Calculated properties

monoclinic Ba2MnB2O6 (C2/m, #12), in the ferromagnetic phase / DFT (PBEsol) / net moment 0.45 μB per atom
tetragonal HfFe2B2 (I4/mmm, #139) / PBEsol+SOC / net moment 0.00 μB per atom
rhombohedral Y3Pd2In7 (R-3m, #166) / DFT (PBEsol) / energy of formation -0.49 eV per atom
Pt (Fm-3m) / DFT-LDA / density of states within about 0.2 eV of the Fermi level 1.743 states/eV per atom / mean Fermi velocity 4.410 10⁵ m/s
orthorhombic PdPbS (Pca2_1, #29), with the lattice vectors of PdSnS / r2SCAN meta-GGA / density of states within about 0.4 eV of the Fermi level 0.219 states/eV per atom / shear modulus (Hill average) 41.64 GPa / Young's modulus (Hill average) 112.3 GPa / Poisson's ratio (Hill average) 0.349 / longitudinal speed of sound in a polycrystal 4.286 km/s / transverse speed of sound in a polycrystal 2.066 km/s
rhombohedral SrTiH4 (R-3m, #166), under 6 GPa / WC / density of states within about 0.2 eV of the Fermi level 0.334 states/eV per atom
hexagonal Pt3Ge (P6_3/mmc, #194) / r2SCAN meta-GGA / density of states within about 0.2 eV of the Fermi level 0.608 states/eV per atom
tetragonal Sr2Hg3ZnGa4 (P-4m2, #115) / PET-OMat-S (machine-learned potential) (remark: without LO-TO splitting) / top optical phonon 165 cm⁻¹
monoclinic NaSbS2, starting from the P-1 structure / r2SCAN meta-GGA / volume 24.1 Å³ per atom [expt.: NaSbS2 (P-1): volume 23.95 Å³/atom (diffraction)]
rhombohedral Zr5B4 (R-3m, #166) / MACE-MPA-0 (machine-learned potential) / bulk modulus 120 GPa
K2TeCl4Br2 (I4/mmm) / DFT (PBEsol) / lowest optical phonon at the zone centre (negative if imaginary) -50.35 cm⁻¹ / mean electronic relative permittivity 3.727 / long-wavelength refractive index (mean over directions) 1.930 / birefringence (extraordinary less ordinary index) 0.127
C3H20N4O10 (Fmm2), at 1 GPa / PBEsol+D3 / mean electron mass 0.65 electron masses
tetragonal IrWO4 (I4_1md, #109) / mBEEF / theoretical band gap 0.00 eV
rhombohedral CuAuSn (R-3m, #166) / PET-OMat-S (machine-learned potential) / energy of formation -0.04 eV per atom
trigonal NbPtSTe3 (P3m1, #156) / optPBE-vdW / energy of formation -0.48 eV per atom
cubic La3HgO (Pm-3m, #221) / r²SCAN+rVV10 / density of states within about 0.2 eV of the Fermi level 0.656 states/eV per atom
Ta2Pt9Ni (P4/mmm) / EAM (force field) / bulk modulus 213 GPa
rhombohedral HfZrMo2N4 (R3m, #160) / r2SCAN meta-GGA / density of states within about 0.2 eV of the Fermi level 0.523 states/eV per atom
Hf3Nb3Pt2 (Pmm2) / DFT (PBEsol) / bulk modulus 191 GPa
LiLuRhSb (F-43m), on the lattice of LiScRhSb / DFT-LDA / mean electron mass 0.37 electron masses
C3H3N7O3 (P-1), -1.6% biaxial strain in the (100) plane / HSE06+D3 / lattice constant a 5.129 Å / lattice constant b 7.636 Å / lattice constant c 9.257 Å / density 1.789 g/cm³ / mean distance to the nearest neighbour 1.191 Å / shortest distance from H to its first shell of neighbours 1.025 Å
V4Cr (R-3m), -3% uniaxial strain along [0001], other dimensions held / DFT-LDA / density of states within about 0.2 eV of the Fermi level 1.417 states/eV per atom
chalcostibite CuSbS2 / HSE06 hybrid DFT / lattice constant a 6.058 Å / lattice constant b 3.802 Å / lattice constant c 14.56 Å / density 4.941 g/cm³ / mean distance to the nearest neighbour 2.349 Å / shortest distance from Sb to its first shell of neighbours 2.427 Å [expt.: a = 6.016, b = 3.797, c = 14.499 Å (powder XRD, on the paper's own axes), density 5.01 g/cm³ (chalcostibite, calculated from X-ray cell)]
Ti3Pt2NiSi3 (P3m1), -1% uniaxial strain along [11-20] / PET-OMat-S (machine-learned potential) / energy relative to the unstrained cell 0.993 meV/atom / uniaxial stress, positive in tension -1.955 GPa
1T-PtS2 (P-3m1), +3% biaxial strain in the (10-10) plane / DSH / theoretical smallest direct gap 1.508 eV
CaS2C2O6F6 (R-3), -2.4% biaxial strain in the (0001) plane / evGW@r²SCAN / theoretical smallest direct gap 11.62 eV
In3S4 (Fd-3m), +1% uniaxial strain along [001] / r2SCAN meta-GGA / volume 24.2 Å³ per atom [expt.: unstrained In3S4 (Fd-3m): volume 22.02 Å³/atom (diffraction)]
monoclinic C10Br8N2 (P2_1/c, #14), under 1 GPa / HSE06+D3(BJ) / theoretical band gap 3.33 eV
monoclinic TaSn2Pt2Te10 (C2/m, #12) / MACE-MPA-0 (machine-learned potential) (remark: doubtful: it includes the strain energy of another functional's geometry) / energy of formation -0.26 eV per atom
rhombohedral Sb3InTe6 (R-3m, #166), R-3m chemical order, 0% hetero-pairs / rev-vdW-DF2 / volume 32.1 Å³ per atom
β-UCdO4, +2.4% [001] uniaxial strain, lateral dimensions fixed / DFT (PBEsol) / static permittivity 16.7
monoclinic TaNbC2 (Pm, #6) / DFT (PBEsol) / energy of formation -0.66 eV per atom